GaAgK2Cl6 (#225); GLLB-SC; computed electronic band gap 1.97 eV
cubic ZnKF3; DFT (r2SCAN); computed smallest valence-to-conduction band gap at the same k-point 6.609 eV
ordered Sc0.5In0.5N (#166), (0001) biaxial strain, ε∥ = -2.4%, ε⊥ = 0; HSEsol; computed electronic band gap 2.92 eV
Fe4ZrCa (#216); DFT-PBE; electronic density of states near the Fermi level (within about 0.2 eV) 0.758 states/eV per atom; spin polarization near the Fermi level 15.90 %; maximum atom-resolved spin moment 1.700 Bohr magnetons
SiO2 (#33), -1.5% strain applied along the [001] axis; HSE06@PBE; computed smallest valence-to-conduction band gap at the same k-point 7.510 eV [experimental value: unstrained SiO2 (P42/mnm): optical gap = 8.75 eV (single crystal, 290 K, optical absorption threshold)]
ordered GaP0.75Sb0.25 (#38), lattice parameters set to In4P3Sb values; SevenNet-l3i5 (machine-learned potential); incompressibility 12 GPa
PbHfCl6 (Pmma); DFT (LDA); mean atomic volume 24.8 Å^3/atom
BiSbSe2Te (#160); r2SCAN+rVV10; average electron effective mass 0.22 m_0
ZrAl2BaO6 (#121); DFT-PBE; mean atomic volume 11.1 Å^3/atom
NbN (#109), (100)-plane biaxial strain: -1%; PET-OMat-S (machine-learned potential); E_strain 4.868 meV/atom; avg. in-plane stress (+ = tension) -7.077 GPa
IrCo3 (#25), (001)-plane biaxial strain: +2%; SevenNet-0 (machine-learned potential); mean atomic volume 11.9 Å^3/atom
TiTaSi2 (#65); PET-OMAD-S (machine-learned potential); mean atomic volume 15.0 Å^3/atom
InGaAsBi (#25); DFT-PBEsol; mean atomic volume 29.8 Å^3/atom
InBi2N3 (#71); rSCAN; electronic density of states near the Fermi level (within about 0.2 eV) 0.058 states/eV per atom
RuNiAl2 (P4/mmm); DFT (LDA); formation energy from the elements -0.75 eV atom⁻¹
ordered ZnSe0.5Te0.5 (#160), +2% strain applied along the [0001] axis; DFT (r2SCAN); lowest optical-branch frequency at the BZ center (negative for an imaginary mode) 50.56 cm⁻¹
NbMo3 (Pm-3m); DFT-PBE; electronic density of states near the Fermi level (within about 0.2 eV) 1.586 states/eV per atom; ⟨vF⟩ 3.578 10⁵ m/s
WS2, ultrathin sheet; rSCAN; E_vac − E_VBM 5.96 eV
Ge5Sn3 (P3m1), -2.4% uniaxial strain along [0001]; PBE0 (remark: doubtful: the step to a band edge, which was taken from another method's bands, may not hold here); computed smallest valence-to-conduction band gap at the same k-point 0.422 eV
RhBa3SbO7 (#107); DFT-PBEsol; density 6.923 g/cm^3; mean distance to the closest neighbouring atom 2.174 angstrom; cell parameter a 4.070 angstrom; cell parameter along the c axis 21.68 angstrom; mean distance between the antimony site and the 6 closest atoms 2.021 angstrom
AlGaNP (#25), (010)-plane biaxial strain: +0.5%; rVV10 (remark: doubtful); electronic density of states near the Fermi level (within about 0.2 eV) 0.032 states/eV per atom
Y4AsO4Cl (C2/m); PBE0@PBE; computed electronic band gap 1.85 eV
La4P2O3 (#187); DFT-PBEsol; formation energy from the elements -2.40 eV atom⁻¹
dolomite-type SrB2SnO6 (R-3), +1% biaxial strain in the (0001) plane; PET-MAD-S 1.6 (machine-learned potential); E_strain 1.663 meV/atom; avg. in-plane stress (+ = tension) 2.268 GPa